DFT results

* Nb-W compound Nb3W5 (Im-3m, No. 229), on the lattice of V3W5: PBEsol (remark: without LO-TO splitting) highest Γ-point phonon frequency 319 cm-1
* ordered W0.5Mo0.5Pt2 (P4/mmm, No. 123), +2.4% uniaxial strain along [001]: r2SCAN (remark: without LO-TO splitting) highest Γ-point phonon frequency 225 cm-1
* GaAlS2Se (Cm, No. 8), +1% biaxial strain in the (100) plane: HSE06 (remark: without LO-TO splitting) highest Γ-point phonon frequency 498 cm-1
* Ta-Ga-Al compound TaGa2Al (I4/mmm, No. 139): PBEsol (remark: without LO-TO splitting) highest Γ-point phonon frequency 338 cm-1
* PbSnS2 (lead tin sulfide) (R3m, No. 160): SevenNet-0 (machine-learned potential) (remark: without LO-TO splitting) highest Γ-point phonon frequency 224 cm-1
* ordered In0.75Al0.25P0.5As0.5 (C2, No. 5): SevenNet-0 (machine-learned potential) (remark: without LO-TO splitting) highest Γ-point phonon frequency 370 cm-1
* Pb3SnO6 (R-3), +2% uniaxial strain along [11-20], other dimensions held: PBEsol (remark: without LO-TO splitting) highest Γ-point phonon frequency 611 cm-1
* ordered TiTa0.5Nb1.5 (P3m1, No. 156): MACE-MPA-0 (machine-learned potential) (remark: without LO-TO splitting) highest Γ-point phonon frequency 228 cm-1
* 1T-HfS2 (P-3m1, No. 164), at 4 GPa: r²SCAN+D3(BJ) (remark: without LO-TO splitting) highest Γ-point phonon frequency 361 cm-1 [measured: HfS2 (1T, P-3m1) at ambient pressure: highest zone-centre phonon 337.4 cm⁻¹ (single crystal, 300 K, Raman scattering)]
* K2TlAsCl6 (R3), +1.6% biaxial strain in the (11-20) plane, other dimensions held: MACE-MPA-0 (machine-learned potential) (remark: without LO-TO splitting) highest Γ-point phonon frequency 252 cm-1
* H2HgF4 (C2/m, No. 12): rVV10 (remark: doubtful: two programs disagree under rVV10; without LO-TO splitting) highest Γ-point phonon frequency 2571 cm-1
* Pt-Ni-In compound Pt3Ni2In (P4/mmm, No. 123): r2SCAN (remark: without LO-TO splitting) highest Γ-point phonon frequency 219 cm-1
* ZnIn2PbCl6 (zinc indium lead chloride) (R3, No. 146): PBEsol (remark: without LO-TO splitting) highest Γ-point phonon frequency 271 cm-1
* YClBr2 (C2/m, No. 12): r²SCAN+D3(BJ) (remark: without LO-TO splitting) highest Γ-point phonon frequency 262 cm-1
* Lu2C3N6 (R-3c, No. 167), +1.6% uniaxial strain along [1-100], other dimensions held: r2SCAN (remark: without LO-TO splitting) highest Γ-point phonon frequency 2263 cm-1 [measured: unstrained Lu2C3N6 (R-3c): highest zone-centre phonon 2080 cm⁻¹ (infrared)]
* Ti-Mg compound Ti2Mg (Cmcm, No. 63), on the lattice of Ti2In: PET-MAD-S 1.6 (machine-learned potential) (remark: without LO-TO splitting) highest Γ-point phonon frequency 322 cm-1